First-principles data

Task: estimate the DFT-r2SCAN result for monoclinic NbWGaC in Pm, monoclinic.
Answer: density of states within about 0.2 eV of the Fermi level 0.439 states/eV per atom

Task: estimate the DFT-r2SCAN result for rhombohedral SrZnSi2O6 in R-3, rhombohedral.
Answer: volume 12 Å³ per atom

Q: What does RS-DDH give for tetragonal AgAsF4 in P4/mmm, tetragonal?
A: The calculated smallest direct gap is 4.352 eV and the median energy of the optical transitions is 10.18 eV.

Task: estimate the r²SCAN+D3(BJ) result for monoclinic ZrPt2Se4Te2 in Cm, monoclinic.
Answer: lattice constant a 19.08 Å, lattice constant b 3.811 Å, lattice constant c 6.029 Å, density 7.974 g/cm³, mean distance to the nearest neighbour 2.584 Å and β of the conventional cell 90.81 °

Task: estimate the r²SCAN+rVV10 result for Fe5Pb in P4/mmm.
Answer: density of states within about 0.2 eV of the Fermi level 0.756 states/eV per atom, spin polarisation near the Fermi level -58.25 % and largest spin moment on one atom 2.932 μB

Q: What does DFT-r2SCAN give for orthorhombic AuCo2Sn2 in Pmma, orthorhombic (remark: doubtful: it includes the strain energy of another functional's geometry)?
A: The formation energy is 0.0 eV per atom.

Task: estimate the MS-PBEl result for Hf5In in Cmmm.
Answer: formation energy -0.1 eV per atom

Q: What does DFT (LDA) give for Ni2Se in Cmcm?
A: The density of states within about 0.2 eV of the Fermi level is 1.130 states/eV per atom.

Task: estimate the DFT-PBEsol result for rock-salt InSb in Fm-3m, cubic (external pressure of 1 GPa).
Answer: density of states within about 0.2 eV of the Fermi level 0.607 states/eV per atom and mean Fermi velocity 10.24 10⁵ m/s

Q: What does PET-OMAD-S+D3(BJ) (machine-learned potential) give for C10H12O8 in P-1 (at 1 GPa)?
A: The volume is 9 Å³ per atom.
In the lab, C10H12O8 (P-1) at ambient pressure shows a volume of 9.75 Å³/atom (110 K, diffraction).

Q: What does HISS give for orthorhombic C2H4S2 in Pna21, orthorhombic (external pressure of 3 GPa)?
A: The calculated smallest direct gap is 3.599 eV.

Task: estimate the DFT-r2SCAN result for tetragonal Cs5AuO2Se in P4/mmm, tetragonal.
Answer: bulk modulus 21 GPa

Task: estimate the MS2 result for tetragonal HfSnO4 in P-4m2, tetragonal (external pressure of 6 GPa).
Answer: calculated smallest direct gap 2.590 eV

Q: What does MS1 give for tetragonal Ba2HfGeO6 in P4/mmm, tetragonal?
A: The onset of strong absorption (10 per μm) is 4.433 eV, the reflectance at 589 nm is 13.80 %, the refractive index at 589 nm is 2.182, the extinction coefficient at 589 nm is 0.000, the refractive index at 193 nm is 2.569 and the extinction coefficient at 193 nm is 1.054.

Q: What does PET-OMat-S (machine-learned potential) give for tetragonal Hf3VRh4 in I4/mmm, tetragonal?
A: The shear modulus (Hill average) is 45.33 GPa, the Young's modulus (Hill average) is 125.5 GPa, the elastic constant C11 is 236.1 GPa, the elastic constant C12 is 135.0 GPa, the elastic constant C13 is 165.0 GPa and the elastic constant C33 is 234.9 GPa.

Q: What does HSE06+D3 give for rhombohedral CB4Cl6O in R3m, rhombohedral (external pressure of 1 GPa)?
A: The change in volume is -10.60 %.

Q: What does rMS-RPBEl give for TiRh2Al5 in P2/m?
A: The density of states within about 0.2 eV of the Fermi level is 0.479 states/eV per atom.

Task: estimate the PET-OMAD-S+D3(BJ) (machine-learned potential) result for orthorhombic LaInS3 in Cmc21, orthorhombic (remark: without LO-TO splitting).
Answer: highest zone-center phonon frequency 327 cm⁻¹

Task: estimate the SevenNet-l3i5 (machine-learned potential) result for cubic Fe2Al3Ga in Fd-3m, cubic.
Answer: formation energy -0.3 eV per atom

Q: What does HSE06+D3 give for C2H3AgClN in P21/m?
A: The volume is 14 Å³ per atom.

Q: What does rev-vdW-DF2 give for hexagonal MnS2 in P63mc, hexagonal (-3.6% biaxial strain parallel to (0001))?
A: The lattice constant a is 3.180 Å, the lattice constant c is 11.61 Å, the density is 3.889 g/cm³, the mean distance to the nearest neighbour is 2.301 Å, the shortest distance from Mn to its first shell of neighbours is 2.300 Å and the longest distance from Mn to its first shell of neighbours is 2.304 Å.
Experiment gives unstrained MnS2 (hauerite, Pa-3) a density of 3.46 g/cm³ (from specific gravity).

Task: estimate the DFT-r2SCAN result for FeSi-type RhSn.
Answer: lattice constant a 5.160 Å, density 10.71 g/cm³, mean distance to the nearest neighbour 2.699 Å and shortest distance from Rh to another atom 2.699 Å
When it is measured, a = 5.13 Å (powder XRD).

Q: What does DFT-r2SCAN give for Sc3Mn2Ag in P4/mmm (remark: doubtful: it relaxed to a cell whose proportions differ from the given one's by over 8%)?
A: The lowest optical phonon at the zone centre (negative if imaginary) is 90.29 cm⁻¹.

Q: What does DFT-r2SCAN give for MoRu4Co3 in Cmm2 (at 1.5 GPa)?
A: The lattice constant a is 5.322 Å, the lattice constant b is 8.304 Å, the lattice constant c is 4.602 Å, the density is 11.05 g/cm³, the mean distance to the nearest neighbour is 2.556 Å and the shortest distance from Co to its first shell of neighbours is 2.534 Å.

Q: What does SevenNet-0 (machine-learned potential) give for hexagonal TiNi3Ge2 in P63/mmc, hexagonal (uniaxial strain ∥ [0001]: -1.6%)?
A: The energy relative to the unstrained cell is 1.184 meV/atom and the uniaxial stress, positive in tension is -1.899 GPa.

Q: What does HISS+SOC give for In4SiS3 in P2/c?
A: The calculated band gap is 0.0 eV.

Task: estimate the DFT-r2SCAN result for monoclinic UCd2O5 in C2/c, monoclinic (+3% biaxial strain in (001), no Poisson relaxation) (remark: without LO-TO splitting).
Answer: highest zone-center phonon frequency 679 cm⁻¹

Q: What does rev-vdW-DF2 give for monoclinic Sn2H2Cl4 in P21/c, monoclinic (external pressure of 2 GPa)?
A: The calculated smallest direct gap is 3.057 eV.

Task: estimate the PET-OMAD-S (machine-learned potential) result for GaAlAsSb in P3m1 (remark: without LO-TO splitting).
Answer: highest zone-center phonon frequency 343 cm⁻¹

Q: What does DFT-HSE06 give for rhombohedral HgInN3O6 in R3, rhombohedral?
A: The volume is 15 Å³ per atom.

Task: estimate the WC result for CaAuAs in P-6m2.
Answer: density of states within about 0.2 eV of the Fermi level 0.281 states/eV per atom and mean Fermi velocity 4.497 10⁵ m/s

Q: What does DFT-HSE06 give for SrCaNI in R-3m?
A: The formation energy is -1.2 eV per atom.